1. TiHf2VO8 (C222, no. 21): r2SCAN meta-GGA cell length a 5.455 Å, unit-cell parameter b 10.04 Å, cell length c 5.501 Å, mass per unit volume 6.436 g/cm³, average nearest-neighbor distance 1.961 Å, distance from vanadium to the closest atom in its first coordination shell 1.948 Å
2. Ba2In2O5 (Ima2, no. 46), +1% biaxial strain in the (001) plane, other dimensions held: HSE06 hybrid DFT theoretical min. direct gap 2.129 eV [measured: Ba2In2O5 (Ima2): optical gap = 2.94 eV (at an unstated temperature, by diffuse reflectance spectroscopy, on a polycrystal)]
3. ZnPo (P63mc), +3% biaxial strain in the (0001) plane: PET-MAD-S 1.6 (machine-learned potential) E_strain 14.37 meV per atom, average in-plane stress (tensile positive) 2.296 GPa
4. Sn2SiGe2 (Cm, no. 8): PET-OMAD-S (machine-learned potential) lowest Γ-point phonon frequency excluding acoustic modes (imaginary reported as negative) 37.75 cm^-1
5. minium (Pb3O4), +2% biaxial strain in the (100) plane: r2SCAN meta-GGA cell length c 6.779 Å, mass per unit volume 8.605 g/cm³, average nearest-neighbor distance 2.199 Å, distance from lead to the closest atom in its first coordination shell 2.151 Å, first-shell Pb bond distance (max.) 2.346 Å, lattice strain Δd/d_0 of the (100) planes -3.434 % [measured: unstrained Pb3O4 (P42/mbc): density = 8.925 g/cm³; unstrained Pb3O4 (minium, P42/mbc): a = 8.815, c = 6.565 Å (298 K, X-ray diffraction)]
6. VSn2S6 (C2/m, no. 12): rVV10 theoretical energy band gap 0.00 eV
7. VGe2 (Pnma, no. 62): DFT (PBEsol) density of states within about 0.4 eV of the Fermi energy 0.708 states/eV per atom, VRH shear modulus G 93.73 GPa, polycrystalline Young's modulus (Hill) 230.6 GPa, polycrystalline Poisson's ratio ν (Hill average) 0.230, longitudinal wave speed c_L in a polycrystal 6.059 km/s, transverse wave speed c_T in a polycrystalline solid 3.589 km/s
8. W5RuNi2 (P-4m2, no. 115): DFT (PBEsol) formation energy per atom 0.07 eV atom⁻¹
9. TiNiCo2 (P4/mmm, no. 123): DFT-LDA magnetization M 0.29 Bohr magnetons per atom
10. CuPt (Pmma, no. 51): MVS theoretical energy band gap 0.00 eV
11. Ca10N4SeS3 (P1, no. 1): TM (remark: doubtful) hole eff. mass (directional harmonic avg.) 1.740 m_0
12. Zn2GeTe4 (I-42m, no. 121): PBE0 theoretical energy band gap 2.00 eV
13. Sc2Y2GaN5 (R-3m): AM05 theoretical energy band gap 0.28 eV
14. Pb6Se5S (P-62m, no. 189): r2SCAN meta-GGA formation energy per atom -0.62 eV atom⁻¹
15. TeAsI (P3m1): HSE06+D3 theoretical min. direct gap 1.615 eV, hole eff. mass (directional harmonic avg.) 0.535 m_0
16. NbMoSe4 (R3m, no. 160), at 2 GPa: rev-vdW-DF2 V/N 20.2 Å^3/atom
17. Rh3NiGa2 (P-3m1), -3% uniaxial strain along [1-100], other dimensions held: PBEsol+DMFT maximum long-time d-shell magnetic moment in the paramagnetic phase 0.540 Bohr magnetons, maximum short-time (τ = 0) d-shell moment 1.182 Bohr magnetons, m*/m_band 1.793
18. Hg3ZnS2Te2 (P3m1, no. 156): vdW-DF2 theoretical energy band gap 0.00 eV
19. RhGe4 (P3121): r2SCAN meta-GGA K_0 109 GPa
20. TiNiCu2 (P21/m, no. 11), +0.5% biaxial strain in the (001) plane: SG4 density of states within about 0.2 eV of the Fermi energy 0.684 states/eV per atom
21. LaNbO4 (I41/amd, no. 141): DD-r2SCANH theoretical energy band gap 6.81 eV [measured: LaNbO4 (monoclinic fergusonite, C2/c): band gap = 4.35 eV (powder, UV-vis diffuse reflectance)]
22. LaPd4Al3 (C2/m, no. 12), -1% biaxial strain in the (0001) plane: DFT (PBEsol) (remark: doubtful: it relaxed to a cell whose proportions differ from the given one's by over 8%) density of states within about 0.2 eV of the Fermi energy 0.507 states/eV per atom, E_strain 2.533 meV per atom, average in-plane stress (tensile positive) -2.261 GPa
23. Zr3Se2Te4 (P-3m1, no. 164): WC theoretical energy band gap 0.00 eV
24. LaRuFeSi2 (I-4m2, no. 119): HSE06 hybrid DFT density of states within about 0.2 eV of the Fermi energy 0.277 states/eV per atom, VRH shear modulus G 84.78 GPa, polycrystalline Young's modulus (Hill) 205.5 GPa, C11 283.6 GPa, C12 94.76 GPa, C13 56.40 GPa
25. Ca2RhO4 (I4/mmm, no. 139): HLE17 magnetization M 0.15 Bohr magnetons per atom
26. CsCuC2 (P4/mmm): HSE06 hybrid DFT formation energy per atom 0.23 eV atom⁻¹
27. SrLaCuS3 (Cmcm, no. 63), +0.8% uniaxial strain along [010]: r2SCAN meta-GGA first-shell La bond distance (max.) 2.885 Å, average transverse strain -0.204 %
28. MgCdCoAs2O8 (P1, no. 1), -0.8% biaxial strain in the (001) plane: DFT (PBEsol) first-shell Mg bond distance (max.) 2.150 Å, lattice strain Δd/d_0 of the (001) planes 0.431 %
29. CsFeI3 (P63/mmc, no. 194), no spin: HISS theoretical min. direct gap 3.823 eV
30. TaMoCo4Al2 (P4/mmm, no. 123), +0.75% biaxial strain in the (001) plane: PBEsol+DMFT maximum long-time d-shell magnetic moment in the paramagnetic phase 0.576 Bohr magnetons, maximum short-time (τ = 0) d-shell moment 1.765 Bohr magnetons, m*/m_band 1.963
31. CuAgCdSiSe2Te2 (C2, no. 5), on the lattice of CuAgZnSiSe2Te2: DFT (PBEsol) (remark: doubtful: the gap is so narrow that the bands may be inverted) hole eff. mass (directional harmonic avg.) 0.140 m_0
32. Nb2SSeTe2 (P3m1, no. 156), +1% biaxial strain in the (0001) plane: r2SCAN meta-GGA density of states within about 0.4 eV of the Fermi energy 0.728 states/eV per atom